{"formula": "CuInTe2", "sg": "P3m1", "xc": "DFT-PBE", "length of lattice vector a [Å]": 4.431, "unit cell dimension c [Å]": 7.358, "mass density [g/cm3]": 5.755, "nearest-neighbor distance averaged over all atoms [Å]": 2.675, "d_min(Cu–any atom) [Å]": 2.604, "experiment": "CuInTe2 (chalcopyrite, I-42d): density = 6.1 g/cm³"}
{"formula": "CdI2-type SnSe2", "case": "at 4 GPa", "xc": "PBE+D3(BJ)", "remark": "doubtful", "unit cell dimension c [Å]": 5.615, "experiment": "SnSe2 (P-3m1) at ambient pressure: c = 6.14 Å (powder, X-ray diffraction)"}
{"formula": "CuFe5Se6", "sg": "No. 164", "xc": "DFT-PBE", "calculated energy band gap [eV]": 0.0}
{"formula": "cubic WO3", "case": "-1% [110] uniaxial strain", "xc": "DFT-PBEsol", "calculated minimum vertical band gap [eV]": 1.541, "experiment": "unstrained WO3 (P21/c): smallest direct gap = 3.5 eV (direct optical gap, photoelectrochemical)"}